Computed values

| crystal | space group | observed | functional | remark | energy of formation [eV/atom] |
|---|---|---|---|---|---|
| antigorite (Mg48Si34O85(OH)62) | - | formation enthalpy -70942 kJ/mol (antigorite, 298 K, natural sample A, slight iron content, drop solution calorimetry) | PBE | - | -2.26 |
| pyrite-type MnSe2 | - | formation enthalpy -180.5 kJ/mol, or -0.6236 eV/atom (single crystal, 298.15 K, recalculated from 630-760 K with estimated heat capacity, emf) | r2SCAN | - | -0.63 |
| fluorite-type AuGa2 | - | - | B3LYP | - | -0.24 |
| beta-GaS | P63/mmc | formation enthalpy -194.1 kJ/mol (298 K) | r2SCAN | - | -0.78 |
| lacunar spinel GaV4Se8 | F-43m, #216 | - | PBE | - | -0.73 |
| kyawthuite (BiSbO4) | C2/c, #15 | - | HSEsol | - | -1.43 |
| jamesonite Pb4FeSb6S14 | - | - | RPBE | it relaxed far from the starting structure | -0.30 |
| fluorite-type SrCl2 | - | formation enthalpy -828 kJ/mol (standard enthalpy, from Born-Haber cycle data) | LDA | - | -2.75 |
| full-Heusler Ni2HfSn | - | - | HSE06 | - | -0.56 |
| B2 ZrCo | Pm-3m, #221 | formation enthalpy -71.6 kJ/mol (298 K, direct synthesis calorimetry) | r²SCAN+D4 | - | -0.31 |
| TlAsSe2 | P2_1/c, #14 | - | r²SCAN, corrected for spin-orbit coupling | - | -0.26 |
| tetragonal Mn2B | I4/mcm, #140 | formation enthalpy -91.6 kJ/mol (tetragonal, 298 K) | HSEsol | - | 0.11 |